trigonal LiRuF₆ [P312]
functional: SevenNet-l3i5+D3(BJ) (machine-learned potential)
enthalpy of formation: -2.09 eV atom⁻¹

monoclinic CuSn₂GaO₄ [C2/m]
functional: HSE12s
remark: without LO-TO splitting
highest phonon wavenumber at q = 0 (without LO–TO splitting): 670 cm⁻¹

cubic MgAgCuIn [F4̄3m]
functional: OFR2
density of states within about 0.2 eV of the Fermi energy: 0.205 states/eV per atom
Fermi-surface average of vF: 13.63 10⁵ m/s

rhombohedral Mg₂LaTaO₆ [R3̄]
functional: GAM
volume: 13.2 Å³/atom

rhombohedral LaIrH₆ [R3̄m], (112̄0) biaxial strain, ε = +2.4%
functional: DFT (PBEsol)
volume: 9.3 Å³/atom

cubic WO₃ [Pm3̄m], (111) biaxial strain, ε = +3.6%
functional: DFT (PBEsol)
volume: 14.2 Å³/atom
observed: unstrained WO3 (P21/c): volume = 13.24 Å³/atom (diffraction)

orthorhombic RbKBr₂F₂ [Cmcm], (100)-plane biaxial strain: +3%, cell clamped out of plane
functional: DFT (r2SCAN)
remark: without LO-TO splitting
highest phonon wavenumber at q = 0 (without LO–TO splitting): 273 cm⁻¹

InGa2AlSb4 [Amm2], -2% biaxial strain in the (100) plane
functional: DFT (PBEsol)
remark: without LO-TO splitting
highest phonon wavenumber at q = 0 (without LO–TO splitting): 319 cm⁻¹

tetragonal WPtGe [P4/nmm]
functional: HISS+SOC
calculated band gap Eg: 0.00 eV

L12 Ni₃Co
functional: hybrid DFT (HSE06)
frequency of the lowest Γ-point optical mode (negative values denote imaginary frequencies): 197.7 cm⁻¹

hexagonal TaCu₅ [P6̄2m]
functional: WC
density of states within about 0.2 eV of the Fermi energy: 0.430 states/eV per atom

rhombohedral Sr₂BiNbO₆ [R3̄]
functional: DFT (PBEsol)
mh* (harmonic average over directions): 0.436 m_e
modulus of rigidity (Hill average): 37.19 GPa
Young's modulus (Voigt–Reuss–Hill average): 101.8 GPa
C11: 228.5 GPa
C12: 117.6 GPa

trigonal Ti₂Mo₂Se₅Te₃ [P3m1], (0001) biaxial strain, ε = +1%
functional: r2SCAN+rVV10
remark: without LO-TO splitting
highest phonon wavenumber at q = 0 (without LO–TO splitting): 330 cm⁻¹

rhombohedral CdY₂SiO₆ [R3̄], constrained to the CdLa₂SiO₆ lattice
functional: DFT (r2SCAN)
remark: without LO-TO splitting
highest phonon wavenumber at q = 0 (without LO–TO splitting): 687 cm⁻¹

1T-NbSe₂, at a pressure of 2 GPa
functional: HSE06+D3(BJ)
frequency of the lowest Γ-point optical mode (negative values denote imaginary frequencies): 164.5 cm⁻¹

trigonal Mo₃Cu₂Al₃ [P3m1]
functional: DFT (LDA)
calculated band gap Eg: 0.00 eV

Hf4PbSiAs6 [I-42m]
functional: rMS-RPBEl
enthalpy of formation: -0.58 eV atom⁻¹

monoclinic Na₃Ag₂AuF₆ [C2/m]
functional: AK13
average high-frequency dielectric constant: 2.850
static refractive index n(0) averaged over directions: 1.688

tetragonal Ti₅Cu₃ [P4/mmm]
functional: DFT (r2SCAN)
enthalpy of formation: -0.10 eV atom⁻¹

monoclinic Ga₂SeSTe [Cc]
functional: vdW-DF3-opt1
enthalpy of formation: -0.54 eV atom⁻¹

monoclinic SnBr₃ [C2/m]
functional: DFT (LDA)
remark: without LO-TO splitting
highest phonon wavenumber at q = 0 (without LO–TO splitting): 254 cm⁻¹

rhombohedral InGa₃P₃As [R3m], (0001) biaxial strain, ε = -0.5%
functional: CHGNet 0.3.0+D3(BJ) (machine-learned potential)
frequency of the lowest Γ-point optical mode (negative values denote imaginary frequencies): 24.03 cm⁻¹

monoclinic Mo₂SSe₂Te [Pm], (001)-plane biaxial strain: +2%, cell clamped out of plane
functional: r2SCAN+D3(BJ)
remark: without LO-TO splitting
highest phonon wavenumber at q = 0 (without LO–TO splitting): 392 cm⁻¹

tetragonal ScZrGe₂As₂ [P4mm]
functional: DFT (PBEsol)
frequency of the lowest Γ-point optical mode (negative values denote imaginary frequencies): 71.67 cm⁻¹